When WRuIr2 (space group Pmm2) (-1% uniaxial strain along [001]) is calculated with DFT (PBEsol), the calculated Eg is 0.00 eV.
When ZrMoS4 (space group P-6m2) (-1.6% uniaxial strain along [0001]) is calculated with rSCAN, the calculated Eg is 0.00 eV.
We ran DFT (PBE) on tetragonal FeCu (space group #141) and found that its calculated Eg is 0.00 eV.
When trigonal MgZnTe2 (space group #156) is calculated with DFT-LDA, the calculated Eg is 1.02 eV.
We ran r2SCAN meta-GGA on CaCdSbI (space group Pmm2) (at 1 GPa) and found that its calculated Eg is 1.54 eV.
We ran DFT (PBE) on trigonal Ni2OTe (space group #156) (lattice parameters set to Mn2OTe values) and found that its calculated Eg is 0.00 eV.
When rhombohedral PtNi3Al4 (space group #146) (uniaxial strain ∥ [0001]: +1%) is calculated with r2SCAN+rVV10, the calculated Eg is 0.00 eV.
We ran GLLB-SC on rhombohedral ScAlO3 (scandium aluminate) (space group #155) (uniaxial strain ∥ [0001]: +1%) and found that its calculated Eg is 7.84 eV.
We ran HSE06@PBE on monoclinic Sn4AsF4Cl (space group #8) ((010) biaxial strain, ε = +3%) and found that its calculated Eg is 1.09 eV.
When CdCl2-type cobalt chloride is calculated with HSE06 hybrid DFT, the calculated Eg is 4.17 eV. In experiments on CoCl2 (R-3m), the optical gap is 3.35 eV (single crystal, charge-transfer absorption edge).
We ran DFT (PBEsol) on ilmenite cadmium metastannate (space group #148) and found that its calculated Eg is 1.20 eV. Measurements on it find a band gap of 3.07 eV (ilmenite).
We ran LAK on monoclinic Ge2Sb2SeTe4 (space group #8) ((010) biaxial strain, ε = -4.5%) and found that its calculated Eg is 0.00 eV. Measurements on Ge2Sb2SeTe4 (alloy, R-3m) find a band gap of 0.59 eV (film, FTIR reflectance and ellipsometry).
When tetragonal KNbO2S (space group #99) ((001) biaxial strain, ε = +3%) is calculated with GW (G0W0 from PBE), the calculated Eg is 2.75 eV.
When tetragonal YScPb (space group #139) ((001) in-plane biaxial strain of -2.25%, no out-of-plane cell relaxation) is calculated with DFT (PBE), the calculated Eg is 0.00 eV.
When rhombohedral Bi2MnFeO6 (space group #146) is calculated with RPBE (remark: doubtful: the run may have ended in a false, metastable or unconverged electronic or spin state), the calculated Eg is 0.00 eV.
We ran TPSS on hexagonal PdNi2 (space group #194) and found that its calculated Eg is 0.00 eV.
We ran rSCAN on tetragonal Nb2Ti3N5 (space group #139) (uniaxial strain ∥ [100]: +3%) and found that its calculated Eg is 0.00 eV.
When orthorhombic NbReB (space group #69) is calculated with r2SCAN meta-GGA, the calculated Eg is 0.00 eV.
When CdZn5O6 (space group Cm) (on the lattice of CoZn5O6) is calculated with HSE06 hybrid DFT, the calculated Eg is 2.13 eV.
When half-Heusler lithium zinc arsenide is calculated with DFT (PBEsol), the calculated Eg is 0.68 eV. In experiments on it, the band gap is 1.51 eV (300 K, optical absorption edge).
When cubic aluminum arsenide (under an applied pressure of 2 GPa) is calculated with WC, the calculated Eg is 1.30 eV. Experiment gives AlAs (F-43m) at ambient pressure a band gap of 2.16 eV.
We ran DFT-LDA on beta-WB (space group Cmcm) and found that its calculated Eg is 0.00 eV. Measurements on it find a band gap of 0 eV (a metal, no gap).
When orthorhombic MgGe2O4 (space group #74) is calculated with PBE0@PBE, the calculated Eg is 2.73 eV.
When MnFe4Pt2Pd3 (space group Pm) is calculated with DFT (PBE), the calculated Eg is 0.00 eV.